Calculated properties

B20 iron germanide (space group P2$_1$3, #198) | r2SCAN+rVV10 | formation energy: 0.08 eV/atom
cubic STO (space group Pm$\bar{3}$m, #221) | PBEsol, harmonic, on the crystal relaxed again in that (remark: without LO-TO splitting) | highest zone-center phonon: 533 cm-1 [measured: highest zone-centre phonon 546.1 cm⁻¹ (cubic perovskite, single crystal, 300 K, FTIR reflectivity)]
calcite-type VBO3 (space group R-3c) | optB88-vdW | volume: 9.0 Å³/atom [measured: volume 8.64 Å³/atom (diffraction)]
MgBr2 (space group P-3m1) | revPBE (remark: it relaxed far from the starting structure) | calculated band gap: 4.65 eV [measured: band gap 8.2 eV]
europium hexaboride (space group Pm$\bar{3}$m, #221) | r2SCAN+rVV10 | volume: 10.2 Å³/atom [measured: volume 10.51 Å³/atom (diffraction)]
rock-salt potassium fluoride | AM05 (remark: without LO-TO splitting) | highest zone-center phonon: 162 cm-1 [measured: highest zone-centre phonon 185.8 cm⁻¹]
A15 Nb$_3$Ir | optB86b-vdW | longitudinal speed of sound: 5.67 km/s | transverse speed of sound: 3.01 km/s | Debye temperature: 386 K [measured: Debye temperature 409 K (polycrystal, calorimetric, low-temperature specific heat)]
wulfenite (lead(II) molybdate) (space group I4$_1$/a, #88) | HSE06 hybrid DFT | calculated band gap: 3.99 eV
wurtzite cadmium sulphide, at the r2SCAN+rVV10 geometry | r2SCANh | calculated least direct gap: 2.25 eV [measured: band gap 2.4 eV (bulk)]
chalcopyrite silver gallium telluride | HSEsol | calculated band gap: 1.21 eV [measured: band gap 1.31 eV (chalcopyrite, 300 K, direct)]
K2CrO4 (space group Pnma) | DFT (PBE) (remark: the highest of several in any direction) | LO phonon at Γ: 956 cm⁻¹
alpha-NbO2 (space group I41/a) | vdW-DF3-opt2 | formation energy: -2.75 eV/atom [measured: formation enthalpy -795 kJ/mol (298 K)]
rock-salt barium sulphide | DFT-LDA | lattice constant a: 6.273 Å [measured: a = 6.39 Å (rock salt)]
C15 GdRh$_2$ | optB88-vdW | spin moment of Gd: 6.97 μB
gadolinium calcium oxyborate (space group Cm, #8) | HSE06 hybrid DFT | calculated band gap: 6.12 eV
EuCd$_2$P$_2$ (space group P$\bar{3}$m1, #164) | DFT (PBE) | magnetic moment: 1.40 μB/atom [measured: saturation moment per atom 1.38 μB (trigonal CaAl2Si2-type, 1.8 K, magnetometry)]